| Compound | Symmetry | System | Method | Result | experiment |
|---|---|---|---|---|---|
| Rb4O8ICl3 | Imm2, #44 | - | GGA-PBEsol | theoretical direct band gap 1.401 eV | - |
| C6H4N2O | P2_1/c, #14 | pressurized to 0.5 GPa | B1WC | theoretical direct band gap 3.611 eV | - |
| Lu3ScO6 | R-3, #148 | - | mBJ | theoretical direct band gap 5.944 eV | - |
| KPbBr3 | R-3c, #167 | - | evGW0@r²SCAN | theoretical direct band gap 3.935 eV | - |
| Al6Si5 | R-3c, #167 | in the Al6Ge5 lattice | GGA-PBEsol | theoretical direct band gap 0.715 eV | - |
| SbSc3S4Te2 | Cm | - | M08-HX | theoretical direct band gap 5.115 eV | - |
| Mg4SSe3 | Amm2 | +2.4% biaxial strain in the (001) plane | HSE | theoretical direct band gap 3.504 eV; harmonic average of the effective mass of holes over crystal directions 0.619 mₑ; E_strain 4.117 meV atom⁻¹; average of the two in-plane principal stresses (tension taken as positive) 1.061 GPa | - |
| HfSeTe | P3m1, #156 | - | TASK | theoretical direct band gap 1.412 eV | - |
| RbVOBr4 | C2, #5 | - | HSE06+D3(BJ) | theoretical direct band gap 2.000 eV | - |
| S | P21/c | +2% biaxial strain in the (010) plane, other dimensions held | GW (G₀W₀@PBEsol) | theoretical direct band gap 3.668 eV | - |
| C5H8NO3PS | P2_1/c, #14 | - | DD-r²SCANH | theoretical direct band gap 5.426 eV | - |
| zavaritskite (BiOF) | - | - | HSE | theoretical direct band gap 4.276 eV | band gap = 3.64 eV (optical gap) |
| C2H2Cl4 | P21/c | at 1 GPa | HSE06+D3(BJ) | theoretical direct band gap 6.648 eV | - |
| Mg3PbZn2S6 | P1 | - | evGW@r²SCAN | theoretical direct band gap 3.829 eV | - |
| TiSiO4 | Cmmm, #65 | - | GW (G₀W₀@PBEsol) | theoretical direct band gap 2.944 eV | - |
| Pb4CdSe5 | R-3m | - | WC | theoretical direct band gap 0.477 eV | - |